{"compound": "HfSTe", "space_group": "P3m1", "method": "PBE+rVV10L", "volume [Å³ per atom]": 26.4}
{"compound": "HfZr2S6", "space_group": "P-3m1", "system": "-1.5% equibiaxial strain in (0001)", "method": "DFT-PBEsol", "volume [Å³ per atom]": 18.2}
{"compound": "AlB5N6", "space_group": "P-62m", "method": "revTPSS", "hole mass (harmonic mean over directions) [m_e]": 0.912}
{"compound": "HfCo2", "space_group": "Fd-3m", "method": "DFT (LDA)", "density [g/cm³]": 13.11, "mean distance to the nearest neighbour [Å]": 2.504, "lattice constant a [Å]": 6.697, "mean distance from the Hf site to its 16 nearest neighbours [Å]": 2.807, "expt.": "a = 6.898 Å (diffraction)"}
{"compound": "InGaAlP3", "space_group": "Imm2", "method": "DFT (LDA)", "energy of formation [eV per atom]": -0.39}
{"compound": "SnHg2Se2Te", "space_group": "P3m1", "method": "rev-vdW-DF2", "density [g/cm³]": 8.501, "mean distance to the nearest neighbour [Å]": 2.936, "lattice constant a [Å]": 4.214, "lattice constant c [Å]": 10.23, "mean distance from the Hg site to its 6 nearest neighbours [Å]": 2.958}
{"compound": "HfZn", "space_group": "Pm-3m", "method": "optB86b-vdW", "volume [Å³ per atom]": 17.5}
{"compound": "GaScO3", "space_group": "R3m", "method": "DFT-PBE", "volume [Å³ per atom]": 11.9}
{"compound": "TaNbSe5", "space_group": "Amm2", "method": "DFT-PBEsol", "density of states within about 0.2 eV of the Fermi level [states/eV per atom]": 0.613}
{"compound": "SbFeO3", "space_group": "R3c", "method": "DFT-PBEsol", "lattice constant a [Å]": 5.541, "lattice constant c [Å]": 13.73, "density [g/cm³]": 6.158, "mean distance to the nearest neighbour [Å]": 1.958}
{"compound": "ZrTiSi2", "space_group": "Pmmn", "method": "SCAN", "remark": "doubtful: it includes the strain energy of another functional's geometry", "energy of formation [eV per atom]": -0.56}
{"compound": "BaCdAsF", "space_group": "P4/nmm", "method": "HSE06@PBE", "theoretical smallest direct gap [eV]": 1.650}